{"compound": "Hg3La", "space_group": "Pm-3m", "method": "PBEsol", "elastic constant C44 [GPa]": 25.00, "Poisson's ratio (Hill average)": 0.372, "longitudinal speed of sound in a polycrystal [km/s]": 2.613, "transverse speed of sound in a polycrystal [km/s]": 1.179, "elastic Debye temperature [K]": 134.5}
{"compound": "InGa2As3", "space_group": "P3m1", "method": "GFN1-xTB (tight binding)", "elastic constant C44 [GPa]": 20.10, "Poisson's ratio (Hill average)": 0.325, "Vickers hardness (empirical estimate) [GPa]": 3.540, "longitudinal speed of sound in a polycrystal [km/s]": 4.093, "transverse speed of sound in a polycrystal [km/s]": 2.084, "elastic Debye temperature [K]": 239.2}
{"compound": "BaO2Pd", "space_group": "P4/mmm", "method": "MACE-MPA-0 (machine-learned potential)", "elastic constant C44 [GPa]": 34.86, "Poisson's ratio (Hill average)": 0.290, "longitudinal speed of sound in a polycrystal [km/s]": 4.505, "transverse speed of sound in a polycrystal [km/s]": 2.452, "elastic Debye temperature [K]": 318.3}
{"compound": "spinel MgO4Ti2", "method": "PBEsol", "elastic constant C44 [GPa]": 69.25, "largest spin moment on one atom [μB]": 0.090, "Poisson's ratio (Hill average)": 0.359, "longitudinal speed of sound in a polycrystal [km/s]": 7.983, "transverse speed of sound in a polycrystal [km/s]": 3.741, "elastic Debye temperature [K]": 569.2}
{"compound": "AsGa3InN3", "space_group": "P3m1", "method": "GFN1-xTB (tight binding)", "elastic constant C44 [GPa]": 25.05, "Poisson's ratio (Hill average)": 0.322, "Vickers hardness (empirical estimate) [GPa]": 4.794, "longitudinal speed of sound in a polycrystal [km/s]": 4.646, "transverse speed of sound in a polycrystal [km/s]": 2.383, "elastic Debye temperature [K]": 313.0}
{"compound": "N3NbTi2", "space_group": "P-3m1", "method": "PET-OMat-S (machine-learned potential)", "elastic constant C44 [GPa]": 168.7, "Poisson's ratio (Hill average)": 0.292, "longitudinal speed of sound in a polycrystal [km/s]": 8.382, "transverse speed of sound in a polycrystal [km/s]": 4.546, "elastic Debye temperature [K]": 699.2}
{"compound": "CGe7", "space_group": "P3m1", "method": "MACE-MPA-0 (machine-learned potential)", "elastic constant C44 [GPa]": 33.16}
{"compound": "Cd4HgTe5", "space_group": "R3m", "method": "Stillinger-Weber (force field)", "elastic constant C44 [GPa]": 16.98}
{"compound": "Al2AsP", "space_group": "R3m", "method": "PET-OMat-S (machine-learned potential)", "elastic constant C44 [GPa]": 37.88}
{"compound": "rock salt cadmium telluride", "space_group": "Fm-3m", "method": "r2SCAN", "elastic constant C44 [GPa]": 20.60, "Poisson's ratio (Hill average)": 0.310, "longitudinal speed of sound in a polycrystal [km/s]": 3.474, "transverse speed of sound in a polycrystal [km/s]": 1.823, "elastic Debye temperature [K]": 200.0, "observed": "CdTe (F-43m): Poisson's ratio 0.4; CdTe (cubic, F-43m): Debye temperature 162 K (300 K); CdTe (zincblende, F-43m): longitudinal speed of sound 3.4 km/s (300 K), transverse speed of sound 1.7 km/s (300 K)"}
{"compound": "NiWF6", "space_group": "R-3", "method": "PBE", "remark": "doubtful", "elastic constant C44 [GPa]": 28.08, "Poisson's ratio (Hill average)": 0.325, "longitudinal speed of sound in a polycrystal [km/s]": 3.747, "transverse speed of sound in a polycrystal [km/s]": 1.908, "elastic Debye temperature [K]": 273.7}
{"compound": "InTe", "space_group": "P63/mmc", "system": "on the lattice of InSe", "method": "PBE+D3(BJ)", "remark": "doubtful", "elastic constant C44 [GPa]": 14.58, "Poisson's ratio (Hill average)": 0.368}
{"compound": "Hf2PbS6W2", "space_group": "P4/mmm", "method": "PET-OMAD-S (machine-learned potential)", "elastic constant C44 [GPa]": 46.57}
{"compound": "simple cubic germanium", "method": "LDA", "elastic constant C44 [GPa]": 12.72, "Poisson's ratio (Hill average)": 0.352, "longitudinal speed of sound in a polycrystal [km/s]": 4.340, "transverse speed of sound in a polycrystal [km/s]": 2.072, "elastic Debye temperature [K]": 261.1, "observed": "Ge (Fd-3m): Poisson's ratio 0.207 (isotropic average of measured elastic constants), longitudinal speed of sound 5.41 km/s; Ge (cubic, Fd-3m): transverse speed of sound 3.207 km/s (0 K); Ge (phase not stated): Debye temperature 366 K (1 to 4 K, calorimetric)"}
{"compound": "AlCrLa2O6", "space_group": "R-3", "method": "PET-OMat-S (machine-learned potential)", "elastic constant C44 [GPa]": 97.61}
{"compound": "LaO2SV", "space_group": "P4/mmm", "method": "SevenNet-l3i5 (machine-learned potential)", "elastic constant C44 [GPa]": 27.21, "Poisson's ratio (Hill average)": 0.374}